DFT results

TPSS gives CsYOS (Pmm2) a theoretical smallest direct gap of 1.821 eV.

DFT (PBEsol) gives LaYbAl2O6 (P-3m1) (at 10 gigapascals) (remark: 4f levels left out) a theoretical smallest direct gap of 4.043 eV.

GW (G₀W₀@PBE) predicts that lonsdaleite (carbon) (P6_3/mmc) (ε_biax = -2% in the (0001) plane) has a theoretical smallest direct gap of 6.599 eV. Experimentally, unstrained C (diamond, Fd-3m) has a smallest direct gap of 7.3 eV (298 K).

DFT (PBE) predicts that MgSn2O3 (P21/m) has a theoretical smallest direct gap of 1.576 eV.

hybrid DFT (HSE06) predicts that ilmenite cadmium titanate (R-3) has a theoretical smallest direct gap of 4.775 eV. In experiments on CdTiO3 (R-3), the band gap is 3.98 eV (film, 125.07 nm, UV-Vis transmission).

PBE0 predicts that antifluorite Mg2Sn (Fm-3m) (at 4.5 GPa) has a theoretical smallest direct gap of 3.140 eV. Experimentally, Mg2Sn (Fm-3m) at ambient pressure has a smallest direct gap of 1.2 eV.

DFT (PBEsol) predicts that a sheet of SnI2 has a theoretical smallest direct gap of 2.353 eV.

DFT (PBEsol) gives GaAlO3 (R-3) a theoretical smallest direct gap of 4.189 eV. As measured, GaAlO3 (alloy, R-3c) has a band gap of 6.45 eV (film, XPS energy-loss onset).

HSE06@PBE gives Ge5Si7 (Cm) (ε_biax = +1% in the (001) plane) a theoretical smallest direct gap of 1.206 eV.

DFT (PBEsol) predicts that a freestanding sheet of bismuth selenide has a theoretical smallest direct gap of 1.178 eV.

HSE06@PBE gives Mg2ZnO3 (P3m1) (ε_biax = -0.8% in the (0001) plane) a theoretical smallest direct gap of 3.837 eV.

HSE06@PBE gives CaCdAsBr (Pmm2) (at 1 GPa) a theoretical smallest direct gap of 2.185 eV.

DFT (PBE) gives YSc2In2N5 (R3m) (+1.5% [1-100] uniaxial strain) a theoretical smallest direct gap of 1.140 eV.

HSE06@PBE gives a freestanding sheet of indium monosulfide (+1.5% in-plane biaxial strain) a theoretical smallest direct gap of 2.559 eV.

HSE06@PBE gives Cs4SnS4 (P-43m) (ε_biax = +3.6% in the (001) plane) a theoretical smallest direct gap of 3.333 eV.

r2SCAN+rVV10 gives SnGeSe2 (Pmn21) (+2.4% biaxial strain in the (010) plane) a theoretical smallest direct gap of 1.086 eV.